Simulation summary

Calculations on TlBi (R-3m) with PET-OMAD-S (machine-learned potential) yield a V/N of 29.9 Å3/atom. Calculations on CdHgSTe (P3m1) (ε_biax = +1% in the (0001) plane) with PW91 yield a V/N of 31.8 Å3/atom. Calculations on α-HFeO2 with DFT-PBE yield a V/N of 8.8 Å3/atom. In experiments on it, the volume is 8.55 Å³/atom (298 K, diffraction). Calculations on cubic potassium bismuthide (Fm-3m) (+2% uniaxial deformation along [110]) with DFT-r2SCAN yield a computed E_g of 0.68 eV. Calculations on cubic gallium nitride with DFT (LDA) yield a bulk modulus B_0 of 198 GPa. Experiment gives GaN (wurtzite, P63mc) a bulk modulus of 207 GPa (single crystal, X-ray diffraction). Calculations on InAl3P2As2 (R3m) (ε_biax = -0.75% in the (0001) plane) with DFT-PBEsol yield a lattice strain perpendicular to the (0001) planes of 0.426 %. Calculations on K2CaNI (P4/mmm) with LAK yield a V/N of 30.7 Å3/atom. With PET-OMat-S+D3(BJ) (machine-learned potential), we obtain for pyrochlore cadmium pyroantimonate (-3% (001) biaxial strain, out-of-plane dimension fixed) an energy relative to the unstrained structure of 28.57 meV per atom and a half-trace of the in-plane stress tensor (compression negative) of -12.90 GPa. With DFT-PBE, we obtain for YIn2N3 (P-3m1) a c33 of 292.1 GPa, a c44 of 70.41 GPa, a Poisson's ratio (Voigt–Reuss–Hill average) of 0.272, a longitudinal sound speed in the polycrystalline material of 6.040 km s⁻¹, a polycrystalline shear wave velocity of 3.380 km s⁻¹ and a Debye temperature from elastic wave velocities of 469.2 K. With DFT-PBE, we obtain for ZrSiS (zirconium silicon sulfide) (P4/nmm) a G_Hill of 85.81 GPa, an isotropic Young's modulus in the Voigt–Reuss–Hill (VRH) scheme of 209.8 GPa, a c11 of 250.4 GPa, a c12 of 74.49 GPa, a c13 of 77.14 GPa and a c33 of 186.0 GPa. Calculations on VW2NbS8 (Pmm2) with optB88-vdW yield a near-Fermi-level density of states (DOS, window half-width ≈ 0.4 eV) of 0.377 states/eV per atom, a spin polarisation of the electronic states near the Fermi level of -4.61 % and a largest on-site spin moment of 0.333 μ_B. Calculations on Ga2AlAs3 (I-4m2) with DFT (LDA) yield a computed smallest direct gap of 0.912 eV. Calculations on ordered WGe0.5Si1.5 (Cm) with DFT-r2SCAN yield a V/N of 13.8 Å3/atom. With HSEsol, we obtain for a sheet of CrOBr an ionization energy of 7.00 eV. With PBE0@PBE, we obtain for demicheleite-(Cl) (BiSCl) (Pnma) (+1% biaxial strain in the (001) plane) a computed smallest direct gap of 3.226 eV. Experiment gives unstrained BiSCl (Pnma) a band gap of 1.89 eV (experimental value quoted from Springer Materials). With DFT-HSE06, we obtain for PbSiS3 (R3c) (-1% uniaxial deformation along [0001]) a computed smallest direct gap of 2.073 eV.